Within DFT-r2SCAN, BaIr2P2 (P3121) is found to have a calculated bandgap of 0.00 eV.

CaSnP₂Se₆ (#7) was studied in DFT-r2SCAN (remark: without LO-TO splitting), where its highest phonon wavenumber at q = 0 (without LO–TO splitting) equals 480 cm^-1.

NaBiCr₂O₈ (#119) was studied in DFT-r2SCAN, where its static relative permittivity equals 35.5.

Ti₂Au (#139) was studied in DFT-PBEsol, where its crystal density equals 9.77 g cm⁻³ and its density of states at the Fermi energy equals 0.41 per eV per atom.

PtO₂ (platinic oxide) (#166) was studied in r2SCAN+rVV10, where its average volume per atom equals 11.8 Å³ per atom.

Within DFT-r2SCAN, PtBe₅ (#216) is found to have an average volume per atom of 8.8 Å³ per atom.

SrZn₅ (#191) was studied in r2SCAN+rVV10, where its average volume per atom equals 17.9 Å³ per atom. In experiments on SrZn5 (Pnma), the volume is 19.59 Å³/atom (diffraction).

tetragonal Fe2B (I4/mcm) was studied in DFT-r2SCAN, where its calculated bandgap equals 0.00 eV. As measured, it has a band gap of 0 eV (a metal, no gap).

Ba5Sb2Te4F8 (Fmm2) was studied in rev-vdW-DF2, where its crystal density equals 5.42 g cm⁻³ and its E_compound − E_competing phases equals 22 meV/atom.

Within r2SCAN with independent particles and HSE06's gap, at 589 nm, TiGe2N4 (R-3) is found to have a refractive-index anisotropy Δn at 589 nm (when below the direct energy gap) of 0.019 and a sub-direct-gap refractive index n(589 nm) of 2.37.

Au3Cd (P63/mmc) was studied in DFT-r2SCAN, where its r2SCAN resistivity of a square wire of width 8 nm at 300 K equals 15.8 micro-ohm cm.

reidite (ZrSiO4) (I41/a) (temperature: 300, grain: 20) was studied in Boltzmann equation in PET-MAD, on a structure that the potential relaxed and DFT didn't, where its orientationally averaged κ_ph at T = 300 K from the BTE with MLIP force constants equals 15.88 W/mK, its lattice thermal conductivity along the most conductive direction at 300 K from the Boltzmann transport equation with a machine-learned potential equals 18.36 W/mK, its κ_L along the lowest-κ direction at 300 K (MLIP, BTE) equals 10.91 W/mK, its lattice thermal conductivity anisotropy ratio κ_max/κ_min at 300 K (BTE, machine-learned potential) equals 1.68, its direction-averaged LTC in the isotopically pure limit at 300 K (MLP-based phonon BTE) equals 16.21 W/mK and its phonon ⟨Γ/ω⟩ at 300 K (MLIP, BTE) equals 0.9 %. Experimentally, ZrSiO4 (zircon, I41/amd) has a thermal conductivity of 0.05 W/(cm K) (ceramic).

Within DFT-r2SCAN, MgB₂C₂ (#140) is found to have a static relative permittivity of 30.3.

SrAu₂GaSi (#129) was studied in linear response in PBEsol, where its EPC constant λ equals 0.59.

Within DFT-r2SCAN, Hg₆(PF₆)Te₄F₃ (#1) is found to have a crystal density of 5.50 g cm⁻³, an E_compound − E_competing phases of 27 meV/atom and a crystal binding energy relative to isolated atoms of 2.62 eV/atom.

Y₃In (#221) was studied in DFT-r2SCAN, where its crystal density equals 5.46 g cm⁻³, its E_compound − E_competing phases equals 30 meV/atom, its crystal binding energy relative to isolated atoms equals 4.03 eV/atom and its density of states at the Fermi energy equals 0.69 per eV per atom.

Within DFT-r2SCAN, CaZnNBr (#63) (temperature: 300) is found to have a largest principal value of the r2SCAN BTE lattice thermal conductivity tensor at 300 K of 11.05 W/mK, a lattice thermal conductivity along the least conductive direction at 300 K (r2SCAN) of 3.17 W/mK, a ratio of the largest to the smallest principal lattice thermal conductivity at 300 K calculated with r2SCAN of 3.5, an isotopically pure average lattice thermal conductivity at 300 K (r2SCAN, BTE) of 7.11 W/mK, a mean fractional phonon linewidth ⟨Γ/ω⟩ at T = 300 K from r²SCAN of 1.8 % and a fractional contribution of intermode tunnelling to κ_ph at T = 300 K from the phonon Boltzmann equation in r2SCAN of 2 %.

Within DFT-r2SCAN, Au3Zn (I4/mmm) is found to have a crystal density of 16.38 g cm⁻³, an E_compound − E_competing phases of 15 meV/atom, a crystal binding energy relative to isolated atoms of 3.07 eV/atom and a density of states at the Fermi energy of 0.22 per eV per atom.

KNaB₁₀C₂ (#129) was studied in G0W0@r2SCAN, where its minimum direct G0W0 band gap (r2SCAN starting point) equals 2.33 eV and its G₀W₀/r²SCAN gap difference E_g(direct) − E_g(fundamental) equals 0.08 eV.

Li₈OF₃ (#166) was studied in DFT-PBE, where its average volume per atom equals 12.7 Å³ per atom.

Within Boltzmann transport at a constant relaxation time (r2SCAN's bands fitted to HSE06's, with spin-orbit coupling), Zn₅TeSe₄ (#119) (temperature: 600, bands: hse06, doping: 19) is found to have a Seebeck coefficient at 600 K and an electron concentration of 10¹⁹ cm⁻³ in the constant relaxation time approximation of -148 μV/K, a transport effective mass at an electron density of 10¹⁹ cm⁻³ and 600 K of 0.16 m_e, a Fermi surface complexity factor at an electron concentration of 10¹⁹ cm⁻³ and 600 K of 0.8, a maximum n-type power factor at 600 K (τ = 10 fs) of 3.9 μW/(cm K²), a maximum n-type power factor along the best axis at 600 K (τ = 10 fs) of 4.0 μW/(cm K²) and an n-type power factor anisotropy at 600 K (best-axis peak over worst-axis value at the same doping) of 1.0.

Na₂Tl₂SiSe₄ (#4) was studied in r2SCAN+rVV10, where its orientation-averaged dn/dp equals 64.34 10⁻³ per GPa, its maximum acousto-optic figure of merit M_2 for longitudinal waves equals 246.38 10⁻¹⁵ s³/kg and its max. Brillouin FOM (n⁷p²/ρv) equals 2336 10⁻⁹ m² s/kg.

Within DFT-r2SCAN, Tc₂Al₂Ge (#164) is found to have a crystal density of 6.60 g cm⁻³, an E_compound − E_competing phases of 330 meV/atom, a crystal binding energy relative to isolated atoms of 4.86 eV/atom and a density of states at the Fermi energy of 0.70 per eV per atom.

Within r2SCAN+rVV10, Cs2SnBi2 (Ibam) is found to have a magnetic moment per atom of 0.00 μB/atom.

BIBO (BIBO) (gap: HSE06, wavelength: 589, thickness: 500) was studied in PBE with spin-orbit coupling, by independent particles and with the shift to HSE06's gap, where absorption reaches 1 per μm (remark: by direct transitions alone, 0.33 eV above the indirect gap), where its absorption onset (α = 1 μm⁻¹) with SOC equals 5.20 eV.

Y₂PSe (#166) was studied in DFT-r2SCAN, where its r2SCAN resistivity of a square wire of width 8 nm at 300 K equals 36.4 micro-ohm cm and its weight resistivity due to phonon scattering (T = 300 K) equals 93.0 μΩ cm g/cm³.

marcasite-type RuAs2 (Pnnm) was studied in r2SCAN+rVV10, where its E_form equals -0.47 eV/atom.

MgTi₃N₄ (#166) was studied in PBEsol, at 300 K with vibrations, where its atomic volume at 300 K with phonon contributions (PBEsol) equals 9.59 Å³ per atom.

ScSiTe (#164) was studied in DFT-r2SCAN, where its average volume per atom equals 25.1 Å³ per atom.

Within r2SCAN, from the Fermi surface, ScHfReC3 (P-6m2) is found to have a mean plasma energy ħω_p of 2.21 eV.

Within Boltzmann equation in PET-MAD, on a structure that the potential relaxed and DFT didn't, RaTeS₃ (#62) (temperature: 300) is found to have an orientationally averaged κ_ph at T = 300 K from the BTE with MLIP force constants of 0.57 W/mK, a lattice thermal conductivity along the most conductive direction at 300 K from the Boltzmann transport equation with a machine-learned potential of 0.65 W/mK, a κ_L along the lowest-κ direction at 300 K (MLIP, BTE) of 0.49 W/mK, a lattice thermal conductivity anisotropy ratio κ_max/κ_min at 300 K (BTE, machine-learned potential) of 1.34, a direction-averaged LTC in the isotopically pure limit at 300 K (MLP-based phonon BTE) of 0.57 W/mK and a phonon ⟨Γ/ω⟩ at 300 K (MLIP, BTE) of 6.3 %.

Cs₂Zn₁₀P₃Br₁₃ (#8) was studied in DFT-HSE06, where its calculated minimum vertical gap between the valence and conduction bands equals 3.24 eV.